DFT results

| Formula | Symmetry | System | Functional | Remark | Result | experiment |
|---|---|---|---|---|---|---|
| Bi2Sn3Se6 | R-3m | - | optB86b-vdW | - | net magnetic moment μ 0.00 μ_B/atom | - |
| antiperovskite AlNTi3 | - | - | the RPA on the bulk modulus (on r2SCAN's orbitals) | - | bulk modulus in the random-phase approximation 164.3 GPa | - |
| lithium iron gallium oxide Li4Fe3GaO8 | P-4m2, no. 115 | (111) face | r2SCAN+U | - | surface energy per unit area 1.54 J m-2 | - |
| anti-ThCr2Si2-type BiLa2O2 | - | - | the RPA on the bulk modulus (on r2SCAN's orbitals) | - | bulk modulus in the random-phase approximation 67.9 GPa | - |
| rock-salt lithium chloride | Fm-3m, no. 225 | - | G0W0 from r2SCAN | - | calculated direct bandgap Eg,dir (G0W0 with SOC) 9.55 eV; calculated G₀W₀+SOC gap difference Eg(direct) − Eg(fundamental) 0.00 eV | - |
| manganese rhodium arsenide MnRhAs | P-62m, no. 189 | - | r2SCAN | - | compression modulus 147 GPa | bulk modulus 117.2 GPa (high-pressure X-ray diffraction) |
| samarium bismuth sulfide SmBiS3 | Pnma, no. 62 | - | HSE06 | 4f levels left out | calculated minimum direct energy gap 2.27 eV | - |
| lanthanum scandium oxide La3ScO6 | Ia-3, no. 206 | - | r2SCAN | - | calculated minimum direct energy gap 3.15 eV | - |
| dysprosium gallium sulfide Dy3GaS6 | Cmc21, no. 36 | - | HSE06 | 4f levels left out | calculated minimum direct energy gap 3.02 eV | band gap 2.8 eV (powder, optical absorption edge) |
| MnO3V-II | - | - | r2SCAN+U | - | largest atomic magnetic moment 4.14 μB; magnetisation μ0M 0.00 T; magnetic energy difference ΔE = E_other − EFM (lowest-energy other order) -10 meV per magnetic atom | - |
| alpha-As2BaZn2 | Pnma, no. 62 | - | r2SCAN | - | net magnetic moment μ 0.00 μ_B/atom | - |
| indium aluminum antimonide InAl4Sb5 | I-4, no. 82 | light: sun, lifetime: 1, gap: HSE06, bands: semilocal | HSE06, with r2SCAN's spin-orbit correction | - | calculated bandgap of the PV cell absorber 1.53 eV | - |